First-principles data

When Sc2PbS4 [R-3m] is calculated with LDA, the volume is 24 Å3/atom. When Sc2PbS4 (Pnma) is measured, the volume is 21.40 Å³/atom (diffraction).

When WTiMo2C4 [Pmm2] is calculated with MS2, the calculated energy gap is 0.0 eV.

When orthorhombic YLuInF$_7$ [Amm2, orthorhombic] is calculated with SevenNet-0 (machine-learned potential), the volume is 17 Å3/atom.

We ran r2SCAN on orthorhombic ordered Mg$_{0.25}$Zn$_{0.75}$O [Cmmm, orthorhombic] (-3.6% uniaxial strain along [100], other dimensions held) and found that its average nearest-neighbor distance ⟨d$_{NN}$⟩ is 2.089 Å, its shortest O nearest-neighbour distance is 2.077 Å and its distance from oxygen to the furthest atom in its first coordination sphere is 2.161 Å.

We ran r2SCAN on TaNb3Mo3Pt [Pmmm] and found that its volumetric mass density is 11.74 g/cm³, its average nearest-neighbor distance ⟨d$_{NN}$⟩ is 2.747 Å, its lattice parameter a is 3.258 Å, its lattice constant b is 4.550 Å, its lattice constant c is 8.995 Å and its mean separation ⟨d⟩ between niobium and its 8 closest neighbors is 2.780 Å.

We ran r2SCAN on tetragonal CaPdAl$_6$ [P4/mmm, tetragonal] (-1.6% biaxial strain in the (001) plane) (remark: doubtful) and found that its strain-induced change in total energy is 2.766 meV/atom.

We ran r2SCAN on cubic Ca$_2$Sn (+2% uniaxial strain along [001], other dimensions held) and found that its calculated direct gap E$_g$,dir is 0.922 eV. Measurements on unstrained Ca2Sn (PbCl2 type, Pnma) find a band gap of 0.9 eV.

When defect chalcopyrite HgAl$_2$Se$_4$ is calculated with PBEsol, the c$_{44}$ is 29.63 GPa, the ω$_{max}$(Γ) of the simulation cell is 372.4 1/cm, the ν (Hill average) is 0.267, the longitudinal sound speed in the polycrystalline material is 3.451 km/s, the speed of sound (shear waves, polycrystal) is 1.946 km/s and the θ$_D$ from elastic constants is 219.4 K.